Sr3CaS4 in P4/mmm by PBEsol -> lowest zone-center optical phonon frequency (negative if imaginary) 62.91 1/cm, direction-averaged optical dielectric constant 4.936, static refractive index n(0) averaged over directions 2.222, extraordinary minus ordinary refractive index 0.002
Sr2Ga2Si2PN5 in P1, on the lattice of Sr2Al2Si2PN5 by vdW-DF2 -> calculated minimum direct band gap 2.670 eV
Y2ScPt6Pd3 in C2/m, #12, under biaxial strain of +1.5% in the (010) plane by HSE06 -> calculated bandgap 0.0 eV
BeCN2 in I-42d, #122, pressure: 6 GPa by PBEsol -> lowest zone-center optical phonon frequency (negative if imaginary) 124.7 1/cm, mean phonon thermal conductivity κph at a temperature of 300 K 28.17 W/(m K), lattice thermal conductivity κ⊥ (normal to c) at 300 K 21.62 W/(m K), κL,c(300 K) 41.25 W/(m K), average lattice thermal conductivity of the isotopically pure crystal at 300 K 28.22 W/(m K)
Al2PAs in I-42d, #122 by r2SCAN -> mean atomic volume 22 Å^3/atom
Si5C4Ge in Cm, #8 by r2SCAN+SOC -> average DOS within approximately ±0.2 eV of the Fermi level 0.088 states/eV per atom
YPt3B in P4mm, #99 by r2SCAN -> mean atomic volume 16 Å^3/atom
FrK4Br5 in Immm, #71, uniaxially strained by +3.6% along [010] by PET-MAD-S 1.6+D3(BJ) (machine-learned potential) -> mean atomic volume 40 Å^3/atom
Cu4Cd2SiGeS8 in Pm, #6 by r2SCAN+D3(BJ)-ATM -> mean atomic volume 19 Å^3/atom
BaLaAgS3 in Cmcm, #63, uniaxially strained by +3% along [001] by PBEsol -> mean atomic volume 26 Å^3/atom
CaFAt in P4/nmm by HSE06+D3 -> mean atomic volume 26 Å^3/atom
K2NiF4-type Ca2SiO4 in I4/mmm, #139 by LAK -> mean atomic volume 11 Å^3/atom; vs experiment: Ca2SiO4 (P21/c): volume 12.33 Å³/atom (diffraction)
Ta2Cu2Si2AsP in P4mm, #99, in the Zr2Cu2Si2AsP lattice by LDA -> average DOS within approximately ±0.2 eV of the Fermi level 0.431 states/eV per atom
SrAl2Te4 in I422, #97, in the CaAl2Te4 lattice by HSE06 -> calculated minimum direct band gap 2.300 eV
Ga2AlNP2 in I-4m2 by PBEsol+D3(BJ) -> electron effective mass m* 0.15 mₑ
InGaSTe2 in Cc, #9, under biaxial strain of -1.5% in the (001) plane by r2SCAN -> a-axis lattice constant 12.43 angstrom, unit-cell parameter b 7.117 angstrom, unit-cell edge length c 8.169 angstrom, density ρ 5.031 g cm⁻³, nearest-neighbor distance averaged over all atoms 2.429 angstrom, min. Te–1NN distance 2.639 angstrom
LuAg2In in I4/mmm, #139 by HSE06 -> mean atomic volume 21 Å^3/atom
SnGe5Se5Te in P3m1, #156, pressure: 1.5 GPa by LDA (remark: without LO-TO splitting) -> top zone-centre optical mode 202 1/cm
Cs2PtCl2Br2 in Pmm2, #25 by PBEsol -> static dielectric constant 5
AuAs in P21/m, #11, in the AuSb lattice by WC -> calculated bandgap 0.0 eV
MgTaRh2 in P4/mmm, #123 by OFR2 -> formation energy from the elements -0.5 eV per atom
GeTiO4 in P2/c by r2SCAN -> incompressibility 247 GPa
TiAl3N4 in Pm-3m, #221 by PBEsol+DMFT -> calculated bandgap 0.0 eV
BaLa2Pt3Sn3 in R32, #155 by r2SCAN (remark: doubtful: the cell and its end members may not have kept one structure) -> mixing energy relative to BaPtSn and LaPtSn in the P-6m2 structure 36.16 meV atom⁻¹
GePb2Te3 in P-3m1, at 6 GPa by LDA -> lowest zone-center optical phonon frequency (negative if imaginary) 52.87 1/cm
Pd10ZnHg in C2/m by PBEsol -> formation energy from the elements -0.2 eV per atom
BaSrAg2Ga2 in P-3m1, #164 by r2SCAN -> mean atomic volume 28 Å^3/atom
Ta2NbMo3 in R-3m, #166 by PBEsol -> resistivity ρ at 300 K 35 micro-ohm cm
rhombohedral LaAlO3, uniaxially strained by +0.8% along [0001] by HISS -> calculated minimum direct band gap 6.151 eV; vs experiment: unstrained LaAlO3 (R-3c): band gap 5.6 eV (single crystal, optical measurement)
Mg3Zn4O7 in R3m, #160 by r2SCAN -> lowest zone-center optical phonon frequency (negative if imaginary) 47.61 1/cm, direction-averaged optical dielectric constant 3.614, static refractive index n(0) averaged over directions 1.901
hcp Ca by r2SCAN -> average Fermi velocity 4.111 10⁵ m/s, isotropic shear modulus μ (Hill approximation) 7.01 GPa, Hill Young's modulus EH 18.57 GPa, total energy with respect to the face-centered cubic phase 2.58 meV atom⁻¹, VRH Poisson's ratio 0.325, polycrystalline longitudinal elastic wave velocity vl 4.205 km s⁻¹; vs experiment: Ca (Fm-3m): Poisson's ratio 0.305; Ca (fcc, Fm-3m): shear modulus 7.4 GPa; Ca (α (Cu type, fcc), Fm-3m): Young's modulus 19.6 GPa (348 K), longitudinal speed of sound 4180 m/s
Ca3SiO in Imma, #74 by BEEF-vdW -> mean atomic volume 21 Å^3/atom; vs experiment: Ca3SiO (Pnma): volume 20.98 Å³/atom (diffraction)